{"compound": "Hg2LiBSe4", "space_group": "I-4", "system": "+1.5% isotropic strain within the (001) plane", "method": "r2SCAN", "perpendicular strain ε⊥ along the (001) normal [%]": -1.867}
{"compound": "Ni6Au3Zn2Cu", "space_group": "C2/m", "method": "HSE06", "remark": "doubtful: the cell isn't fully relaxed", "calculated bandgap energy [eV]": 0.00}
{"compound": "ordered AlSe0.5S0.5", "space_group": "P3m1", "system": "in the Ga2SeS lattice", "method": "r²SCAN+D3(BJ)", "lowest optical-branch frequency at the BZ center (negative for an imaginary mode) [cm^-1]": 27.88}
{"compound": "Pd3W", "space_group": "I4/mmm", "system": "at 10 gigapascals", "method": "LDA (VWN)", "density of states within about 0.2 eV of the Fermi energy [states/eV per atom]": 0.640, "Fermi velocity averaged over the Fermi surface [10⁵ m/s]": 4.025}
{"compound": "Cd5SSe2Te2", "space_group": "R3m", "method": "PBEsol", "heat of formation [eV per atom]": -0.48}
{"compound": "SrAg2S2", "space_group": "I41/amd", "method": "r2SCAN", "V/N [Å^3/atom]": 23.9}
{"compound": "Ca8Cu3Ag", "space_group": "P422", "method": "PBEsol", "C44 [GPa]": 11.58, "isotropic Poisson ratio (VRH)": 0.306, "polycrystalline longitudinal sound velocity [km/s]": 4.075, "polycrystalline shear wave velocity [km/s]": 2.153, "Debye temperature (elastic) [K]": 236.1}
{"compound": "NdCsO2", "space_group": "R-3m", "method": "PBEsol", "V/N [Å^3/atom]": 19.2, "experimental value": "NdCsO2 (P63/mmc): volume 20.03 Å³/atom (diffraction)"}
{"compound": "SnPtS2Se2", "space_group": "P3m1", "method": "HSE06+D3(BJ)", "remark": "doubtful: it includes the strain energy of another functional's geometry", "heat of formation [eV per atom]": -0.47}
{"compound": "LaFCl2", "space_group": "C2/c", "system": "on the lattice of TbFCl2", "method": "PBEsol", "mean nearest-neighbour (NN) spacing [Å]": 2.499, "average La-site bond length (2 nearest neighbors) [Å]": 2.232}
{"compound": "ordered In0.5Al0.5Te", "space_group": "C2/m", "method": "HSEsol", "V/N [Å^3/atom]": 27.6}
{"compound": "rock-salt AgCl", "method": "r²SCAN+D3(BJ)", "mean clamped-ion dielectric constant": 4.594, "isotropically averaged refractive index n(λ → ∞)": 2.143, "optical birefringence (extraordinary minus ordinary)": 0.000, "experimental value": "electronic permittivity 4 (square of refractive index), refractive index 1.98 (approximate, over main infrared transmission range)"}